Calculated properties

half-Heusler CdLiP
functional: r²SCAN
r2SCAN electronic dielectric constant: 9.23

(101)-oriented tetragonal ThPbN surface (space group No. 129)
functional: r²SCAN
surface energy σ: 0.9 J m-2

MgCd2Te3 (space group Cc)
functional: r²SCAN
bulk modulus B_0: 39 GPa

monoclinic CuSi23O48 (space group No. 5)
functional: r²SCAN
remark: the magnetic order is undecided
net magnetization: 0.0 μ_B/atom

V2AlC MAX phase (space group P63/mmc)
functional: r²SCAN
theoretical density: 4.95 g/cm^3
cohesive energy E_c: 5.73 eV atom⁻¹
Fermi-level density of states: 0.591 per eV per atom
measured: density 4.8 g/cm³ (211 MAX phase)

(130)-oriented tetragonal Sr8P5F surface (space group No. 82)
functional: r2SCAN+rVV10
remark: perhaps lowered by a distortion
surface energy σ: 0.7 J m-2

YSc3Ni4 (space group P21/m)
functional: r²SCAN
net magnetization: 0.0 μ_B/atom

monoclinic BaTeO3 (space group No. 11)
functional: HSEsol
calculated minimum direct band gap: 3.75 eV
theoretical density: 5.77 g/cm^3
E_compound − E_competing phases: -20 meV atom⁻¹
measured: smallest direct gap 3.8 eV (powder, diffuse reflectance)

orthorhombic Sr2Si (space group Pnma)
functional: an optimally tuned hybrid (PBE-based, with a spin-orbit correction)
calculated smallest vertical gap minus fundamental gap at the optimally tuned hybrid level: 0.00 eV

trigonal Nb2NaTe4 (space group No. 156)
functional: optB86b-vdW
theoretical density: 6.32 g/cm^3
E_compound − E_competing phases: 47 meV atom⁻¹
Fermi-level density of states: 0.63 per eV per atom

BaThO3 (space group Pm-3m)
functional: DD-r2SCANH with spin-orbit coupling
smallest vertical gap relative to the band gap E_g, both from DD-r2SCANH: 0.00 eV

rhombohedral Pd4Zr3 (space group No. 148)
functional: r²SCAN
ΔE_f: -0.7 eV atom⁻¹

(311)-oriented rock-salt GaTe surface
functional: r²SCAN
surface energy σ: 0.3 J m-2

Zn3Ni2Mn4O12 (space group C2/c)
functional: r2SCAN+U
mean atomic volume: 10 Å^3/atom

monoclinic FeMn4Ge (space group No. 12)
functional: r²SCAN
ΔE_f: -0.1 eV atom⁻¹

CsLiTeO4 (space group I-4)
functional: r²SCAN
ΔE_f: -1.6 eV atom⁻¹

(100)-oriented orthorhombic IrTm5Sb2 surface (space group No. 55)
functional: r²SCAN
remark: on (100), with the saddle 0.74 eV below the gas
r2SCAN H2O(g) dissociative chemisorption barrier: 0.00 eV

orthorhombic AlYSiO5 (space group No. 55)
functional: r²SCAN
mean atomic volume: 10 Å^3/atom

triclinic V2Mg2O7
functional: r²SCAN
bulk modulus B_0: 88 GPa

GdZnIn (space group P63/mmc)
functional: r²SCAN
max. atomic moment: 7.28 μB
magnetization: 1.28 T
abs(P(E_F)): 1 %
energy by which FM order is favored over the best competing order: 16 meV per magnetic atom

(110)-oriented cubic AlCo2Ge surface (space group No. 225)
functional: r²SCAN
work function: 4.7 eV

orthorhombic Bi3TlCs4 (space group No. 25)
functional: r2SCAN+rVV10
net magnetization: 0.0 μ_B/atom

Au2BiSb3 (space group R-3)
functional: r²SCAN
ΔE_f: 0.0 eV atom⁻¹

tetragonal Nb4TaC4 (space group No. 87), dilute Be solute
functional: r²SCAN
ΔH_sol(Be on C site): 1.32 eV
heat of solution of beryllium on the carbon sublattice at the solubility limit: 1.48 eV
volume change per Be atom substituting for C: 4.5 Å^3

(01-12)-oriented trigonal Zn18Mg17PbSe18S18 surface (space group No. 156)
functional: r²SCAN
surface energy σ: 0.7 J m-2

(10-10)-oriented hexagonal Hf3GaN2 surface (space group No. 194)
functional: PBEsol
surface energy σ: 1.8 J m-2

tetragonal PbSrLi2O4 (space group No. 121)
functional: r²SCAN
net magnetization: 0.0 μ_B/atom

tetragonal Au3YLa (space group No. 129)
functional: r²SCAN
G: 27 GPa
Young's modulus of elasticity: 74 GPa

orthorhombic ZnMg2Se2S (space group No. 36)
functional: r2SCANh
mean atomic volume: 24 Å^3/atom

monoclinic GeNb2O6 (space group No. 15), germanium-site copper (Cu_Ge)
functional: r2SCAN, against HSE06's band edges
donor transition level below the conduction band minimum: 1.87 eV
acceptor level above the VBM: 1.32 eV
depth ΔE of the deepest defect level from the closer of E_c and E_v: 1.32 eV
defect emission peak energy: 0.73 eV
classical carrier capture barrier ΔE_b: 0.20 eV

orthorhombic NbCu3Te2S2 (space group No. 35)
functional: the study of doping limits (r2SCAN, against HSE06's band edges)
n-type doping limit below the CBM: 0.26 eV
p-type dopability limit above the valence band edge: -0.12 eV
larger of the n-type and p-type doping limits: 0.26 eV

(11-22)-oriented trigonal SrSiTeO6 surface (space group No. 149)
functional: r2SCAN+rVV10
surface energy σ: 1.2 J m-2